DFT results

According to r²SCAN, Al₃NP₂ in P3m1, No. 156 (+3% equibiaxial strain in (0001), other strain components zero) has a calculated band gap of 0.6 eV. At the GGA-PBE level, AgNa₄Cl₅ in Immm, No. 71 (-4.5% isotropic strain within the (001) plane) shows a calculated band gap of 2.6 eV. According to HSE, WMoSe₃Te in P3m1, No. 156 has a calculated band gap of 0.7 eV. At the HSEsol level, Sr2MnNiO6 in P4/mmm shows a calculated band gap of 0.0 eV. According to LDA, GaP has a calculated band gap of 1.4 eV. Experiment gives GaP (F-43m) a band gap of 2.25 eV (zincblende, 300 K). At the LDA level, Na₃Ag₂F₅ in Immm, No. 71 (uniaxial strain ∥ [001]: +2%, transverse dimensions constant) shows a calculated band gap of 0.7 eV. According to GGA-PBEsol, Mg₅Cd₃S₈ in P4̄, No. 81 (uniaxial strain ∥ [100]: +1%, transverse dimensions constant) has a calculated band gap of 2.3 eV. At the GW (G₀W₀@PBE) level, Al₂SeS in P6̄m2, No. 187 (+1.5% isotropic strain within the (0001) plane) shows a calculated band gap of 2.1 eV. According to PBE0, BaPbSn₂O₆ in P4/mmm, No. 123 (+0.5% axial strain in the [001] direction) has a calculated band gap of 3.4 eV. At the GGA-PBEsol level, NbMoCo in Ima2, No. 46 shows a calculated band gap of 0.0 eV. According to HSE06@PBE, beta-NaHSO₄ (shear strain of +1.2% between the [100] and [010] directions) has a calculated band gap of 7.8 eV. At the GGA-PBEsol level, InGa₂AlP₄ in Cm, No. 8 shows a calculated band gap of 1.3 eV. At the GGA-PBE level, NaLuS₂ in R3̄m, No. 166 shows a calculated band gap of 2.2 eV. At the r²SCANh level, MgCdTe₂ in I4̄2d, No. 122 shows a calculated band gap of 2.7 eV. According to HSE06@PBE, rhombohedral SbI3 in R-3 has a calculated band gap of 2.6 eV. In the lab, it shows a band gap of 2.1 eV (single crystal, 295 K, optical absorption). At the r²SCAN+rVV10 level, W₂Si₃C₅ in I4̄m2, No. 119 (-1% isotropic strain within the (001) plane) shows a calculated band gap of 0.0 eV. According to optB86b-vdW, Ta₃Si₅ in Pmmm, No. 47 has a calculated band gap of 0.0 eV. According to WC, Mg₂ZnO₃ in Immm, No. 71 (+2% equibiaxial strain in (010), other strain components zero) has a calculated band gap of 2.4 eV. According to WC, BiPd in Cmc21 (+1.6% biaxial strain in the (100) plane) has a calculated band gap of 0.0 eV. Experiment gives unstrained BiPd (orthorhombic, Cmc21) a band gap of 0 eV (a metal, no gap). At the WC level, HfW in R3̄m, No. 166 shows a calculated band gap of 0.0 eV. According to GW (G₀W₀@PBE), NaLaAsI in P4/mmm has a calculated band gap of 0.3 eV. At the GGA-PBEsol level, SbS2 in C2/c shows a calculated band gap of 0.3 eV. According to r²SCAN, HfZrGe₂O₈ in C222, No. 21 has a calculated band gap of 3.7 eV. According to PBE0@PBE, BaHfMoO6 in F-43m has a calculated band gap of 3.8 eV. At the GGA-PBE level, Ge₃Si₂C₇ in Cm, No. 8 (+1.2% isotropic strain within the (100) plane) shows a calculated band gap of 0.0 eV. According to revPBE, In2YAlN4 in Cm has a calculated band gap of 0.7 eV. According to WC, Nb₂CN in P3m1, No. 156 has a calculated band gap of 0.0 eV. At the GGA-PBE level, WVS₂Te₂ in P3m1, No. 156 (+1.5% isotropic strain within the (0001) plane) shows a calculated band gap of 0.0 eV. At the GGA-PBE level, Ca₃Pb in Pm3̄m, No. 221 (-1.6% axial strain in the [001] direction) shows a calculated band gap of 0.0 eV. According to GGA-PBEsol, Sc2GeSb2Te7 in P-3m1 has a calculated band gap of 0.2 eV. According to LDA, Fe₂PtNi in P4/mmm, No. 123 has a calculated band gap of 0.0 eV. According to PBE+D3(BJ), SiO2 in P6222 has a calculated band gap of 5.8 eV. Experiment gives SiO2 (amorphous) a band gap of 8.9 eV (approximate).